DFT results

formula	space group	system	theory	remark	result	lab value
Ni2Ag3Cu2Ga	#47	-	PBE	-	DOS(E_F) 0.309 states/eV per atom	-
antiperovskite Fe3NiN	-	+1.5% axial strain in the [110] direction	BLYP	-	DOS(E_F) 0.915 states/eV per atom; DOS spin polarization near E_F -57.96 %; largest atomic spin magnetic moment 2.313 μ_B	-
HfZrN	#65	at a pressure of 4 GPa	PBEsol	-	DOS(E_F) 0.468 states/eV per atom	-
Cd4S2TeSe	P4mm	-	PBE	-	DOS(E_F) 0.130 states/eV per atom	-
ordered NiGe0.5Si0.5	#26	-2.4% axial strain in the [100] direction	RPBE	-	DOS(E_F) 0.306 states/eV per atom	-
Ti2NiSn	#40	fixed Mn2NiSn cell	PBEsol	-	DOS(E_F) 0.811 states/eV per atom	-
SnAl	P63/mmc	-	PBEsol	doubtful	DOS(E_F) 0.446 states/eV per atom; mean Fermi speed 6.727 10⁵ m/s	-
IrMoO4	#65	at a pressure of 20 GPa	PBE	not the ground state	DOS(E_F) 0.344 states/eV per atom; DOS spin polarization near E_F 23.13 %; largest atomic spin magnetic moment 0.531 μ_B	-
CoAg	#65	-	PBEsol	-	DOS(E_F) 1.145 states/eV per atom; mean Fermi speed 3.105 10⁵ m/s; DOS spin polarization near E_F -74.27 %; largest atomic spin magnetic moment 1.734 μ_B	-
Zr2Nb3C2N3	#8	+4.5% axial strain in the [100] direction	PBE	-	DOS(E_F) 0.391 states/eV per atom	-
V4Al2CO	#164	-	PBE	-	DOS(E_F) 0.603 states/eV per atom	-
fcc cobalt metal	-	-	optB86b-vdW	-	DOS(E_F) 1.220 states/eV per atom; mean Fermi speed 3.640 10⁵ m/s; DOS spin polarization near E_F -76.28 %; shear modulus (VRH average) 107.3 GPa; E_Hill 277.6 GPa; C11 308.4 GPa	Young's modulus = 199.7 GPa (β (fcc), 298 K), C11 = 225 GPa (298 K); Co (P63/mmc): shear modulus = 75 GPa
Hf3CoNi2P3	#38	-	PBE	-	DOS(E_F) 0.571 states/eV per atom	-
C15 HfV2	#227	-	PBE	-	DOS(E_F) 2.452 states/eV per atom	-
ordered AlP0.5Sb0.5	#166	-	BLYP	-	DOS(E_F) 0.414 states/eV per atom	-
WTiO4	#65	+2.25% axial strain in the [001] direction	PBE+U	-	DOS(E_F) 0.590 states/eV per atom	-
tantalum(IV) carbide	#216	-	LAK	-	DOS(E_F) 0.301 states/eV per atom; mean Fermi speed 7.954 10⁵ m/s	-
MnPtPd2Ni4	#47	-	PBE	-	DOS(E_F) 1.455 states/eV per atom; DOS spin polarization near E_F -60.32 %; largest atomic spin magnetic moment 3.555 μ_B	-
TaSnSe4	#10	+1.5% axial strain in the [001] direction	r²SCAN	-	DOS(E_F) 0.472 states/eV per atom	-
CaCoO2	P4/mmm	-	PBE	-	DOS(E_F) 0.764 states/eV per atom; mean Fermi speed 2.807 10⁵ m/s; DOS spin polarization near E_F -76.17 %; largest atomic spin magnetic moment 1.799 μ_B	-
CrMoCN	P3m1	-	PBE+rVV10L	-	DOS(E_F) 0.733 states/eV per atom; mean Fermi speed 2.195 10⁵ m/s; DOS spin polarization near E_F 47.71 %; largest atomic spin magnetic moment 1.016 μ_B	-
SnReO5	#107	at a pressure of 1.5 GPa	PBE	-	DOS(E_F) 0.364 states/eV per atom	-
CrBN2	#187	-	rVV10	-	DOS(E_F) 0.481 states/eV per atom; mean Fermi speed 1.568 10⁵ m/s; DOS spin polarization near E_F -84.92 %	-
cubic monostrontium ruthenate	-	-	SCAN	-	DOS(E_F) 0.199 states/eV per atom; DOS spin polarization near E_F -98.41 %; largest atomic spin magnetic moment 1.361 μ_B	SrRuO3 (perovskite, Pnma): ordered moment = 1.4 μB (for Ru, neutron diffraction)
PtSeTe	#156	-	PBE+D3(BJ)	-	DOS(E_F) 0.356 states/eV per atom	-
D03 TaW3	-	-	RPBE	-	DOS(E_F) 0.433 states/eV per atom; mean Fermi speed 7.008 10⁵ m/s	-
nickel disilicide	#139	-	PBEsol	-	DOS(E_F) 0.567 states/eV per atom; mean Fermi speed 6.348 10⁵ m/s; relative energy (fluorite-type polymorph taken as zero) 373.2 meV/atom	-
Tl2SbBi	#123	at a pressure of 6 GPa	PBE+D3(BJ)	doubtful	DOS(E_F) 0.445 states/eV per atom; mean Fermi speed 7.182 10⁵ m/s	-
SrHfBi2Sb4	#123	-	PBE	-	DOS(E_F) 0.732 states/eV per atom	-
TiNbSe4	#65	-	optB88-vdW	-	DOS(E_F) 0.529 states/eV per atom	-
tetragonal BaNi2As2	#139	-	PBE	-	DOS(E_F) 0.740 states/eV per atom	-
WReO6	#123	at a pressure of 3 GPa	PBEsol	-	DOS(E_F) 0.163 states/eV per atom	-